First-principles data

crystal; space group; theory; calculated Eg [eV]; measured
MgCo2O4; No. 10; DFT-r2SCAN; 1.1; -
Mg6SeS5; C2/m; DFT-HSE06; 3.5; -
LiVS2; No. 194; DFT-HSE06; 1.5; -
HfTiNb4O8N4; No. 4; DFT-HSE06; 3.0; -
LiMnO4; No. 63; DFT-HSE06; 2.6; -
Ca(OH)Br; No. 186; r2SCAN+rVV10; 4.9; -
AgI; Fm-3m; DFT-HSE06; 1.7; AgI (phase not stated): band gap = 2.8 eV (direct)
SrZnO2; P3m1; DD-r2SCANH with spin-orbit coupling; 4.4; SrZnO2 (Pnma): band gap = 3.95 eV (nanostructure, optical absorption edge)
Ca3Al2Cr3O12; No. 230; r2SCANh; 2.0; -
NiAs-type MgTe; P63/mmc; G0W0 with spin-orbit coupling; 1.8; MgTe (phase not stated): band gap = 3.49 eV
C14 Laves phase ScTc2; -; DFT-r2SCAN; 0.0; band gap = 0 eV (a metal, no gap)
Rb2TiAs2; Ibam; DFT-HSE06; 0.9; -